{"formula": "ordered BaZr₀.₅Ti₀.₅O₃", "sg": "Fm3̄m, No. 225", "xc": "SevenNet-0 (machine-learned potential)", "volume [Å³ per atom]": 14}
{"formula": "TlInZr2O6", "sg": "Amm2", "xc": "MACE-MPA-0 (machine-learned potential)", "volume [Å³ per atom]": 21}
{"formula": "ZrI₄", "sg": "P2/c, No. 13", "xc": "PBE+D3(BJ)", "remark": "doubtful", "volume [Å³ per atom]": 40}
{"formula": "Sn₂Pb₃S₅", "sg": "C2/m, No. 12", "xc": "DFT-PBEsol", "volume [Å³ per atom]": 25}
{"formula": "WSSe", "sg": "Cm, No. 8", "xc": "PBE+D3(BJ)", "volume [Å³ per atom]": 19}
{"formula": "Nb₂O₅", "sg": "P2₁/m, No. 11", "lab value": "Nb2O5 (C2/c): volume = 11.91 Å³/atom (diffraction)", "xc": "MACE-MPA-0+D3(BJ) (machine-learned potential)", "volume [Å³ per atom]": 13}
{"formula": "BaSnHfZrO6", "sg": "Fmm2", "xc": "DFT-PBEsol", "volume [Å³ per atom]": 14}
{"formula": "ordered Cd₀.₇₅Zn₀.₂₅S₀.₂₅Se₀.₇₅", "sg": "Cm, No. 8", "xc": "DFT-PBEsol", "volume [Å³ per atom]": 26}
{"formula": "TiCeS₂", "sg": "R3̄m, No. 166", "xc": "MACE-MPA-0 (machine-learned potential)", "volume [Å³ per atom]": 19}
{"formula": "ordered SnS₀.₅SeTe₀.₅", "sg": "Pm, No. 6", "xc": "rev-vdW-DF2", "volume [Å³ per atom]": 27}
{"formula": "Bi₂Te₃", "sg": "R3̄m, No. 166", "lab value": "volume = 33.95 Å³/atom (diffraction)", "xc": "DFT (LDA)", "volume [Å³ per atom]": 33}
{"formula": "ordered In₀.₅Ga₀.₅P₀.₂₅Sb₀.₃₇₅As₀.₃₇₅", "sg": "C2, No. 5", "xc": "DFT-PBE", "volume [Å³ per atom]": 28}
{"formula": "epsilon-SnCu₃", "sg": "Pmmn, No. 59", "lab value": "volume = 14.05 Å³/atom (diffraction)", "xc": "DFT-PBEsol", "volume [Å³ per atom]": 14}
{"formula": "GaPO₄", "sg": "I4̄, No. 82", "lab value": "GaPO4 (P3121): volume = 12.74 Å³/atom (293 K, diffraction)", "xc": "DFT-PBEsol", "volume [Å³ per atom]": 15}
{"formula": "CsGeBr₂Cl", "sg": "Cm, No. 8", "xc": "DFT-PBE", "volume [Å³ per atom]": 36}
{"formula": "K3Ba", "sg": "Fm-3m", "xc": "PET-MAD-S 1.6 (machine-learned potential)", "volume [Å³ per atom]": 72}
{"formula": "CoSc₃C₄", "sg": "Immm, No. 71", "lab value": "volume = 11.11 Å³/atom (293 K, diffraction)", "xc": "SevenNet-0 (machine-learned potential)", "volume [Å³ per atom]": 11}
{"formula": "Ni₄W", "sg": "I4/m, No. 87", "lab value": "volume = 11.67 Å³/atom (diffraction)", "xc": "MEAM (force field)", "volume [Å³ per atom]": 12}
{"formula": "SeS₃", "sg": "Im3̄m, No. 229", "xc": "MACE-MPA-0 (machine-learned potential)", "volume [Å³ per atom]": 19}
{"formula": "ordered PbS₀.₈Se₀.₂", "sg": "Immm, No. 71", "xc": "DFT-PBE", "volume [Å³ per atom]": 28}
{"formula": "Mo₂WReP₄I₄", "sg": "Pm, No. 6", "xc": "rev-vdW-DF2", "volume [Å³ per atom]": 22}
{"formula": "ordered CuIn₀.₅Ga₀.₅Se₂", "sg": "I4̄2m, No. 121", "xc": "PET-MAD-S 1.6 (machine-learned potential)", "volume [Å³ per atom]": 23}
{"formula": "ZrNiP₂", "sg": "P4/nmm, No. 129", "xc": "DFT-PBE", "volume [Å³ per atom]": 15}
{"formula": "ScSbSe2Te", "sg": "R3m", "xc": "PET-OMat-S+D3(BJ) (machine-learned potential)", "volume [Å³ per atom]": 26}
{"formula": "ordered Sn₀.₅Ge₀.₅SSe", "sg": "Pm, No. 6", "xc": "PBE+D3(BJ)", "volume [Å³ per atom]": 22}
{"formula": "Ga4SbAs3", "sg": "P-43m", "xc": "DFT-PBEsol", "volume [Å³ per atom]": 24}
{"formula": "Nb₂TaTi₃C₆", "sg": "P2/m, No. 10", "xc": "DFT-PBEsol", "volume [Å³ per atom]": 10}
{"formula": "TiN", "sg": "Immm", "lab value": "TiN (Fm-3m): volume = 9.51 Å³/atom (diffraction)", "xc": "PET-MAD-S 1.6 (machine-learned potential)", "volume [Å³ per atom]": 10}
{"formula": "MoGeSi", "sg": "I4mm, No. 107", "xc": "DFT-r2SCAN", "volume [Å³ per atom]": 14}
{"formula": "In₃Sb", "sg": "Pmm2, No. 25", "xc": "PET-OMAD-S (machine-learned potential)", "remark": "doubtful: it relaxed to a cell whose proportions differ from the given one's by over 8%", "volume [Å³ per atom]": 26}
{"formula": "ordered PdGe₀.₅Si₀.₅", "sg": "Pmc2₁, No. 26", "xc": "DFT-PBE", "volume [Å³ per atom]": 16}
{"formula": "AlSc₂N₃", "sg": "C2/m, No. 12", "xc": "DFT-PBE", "volume [Å³ per atom]": 11}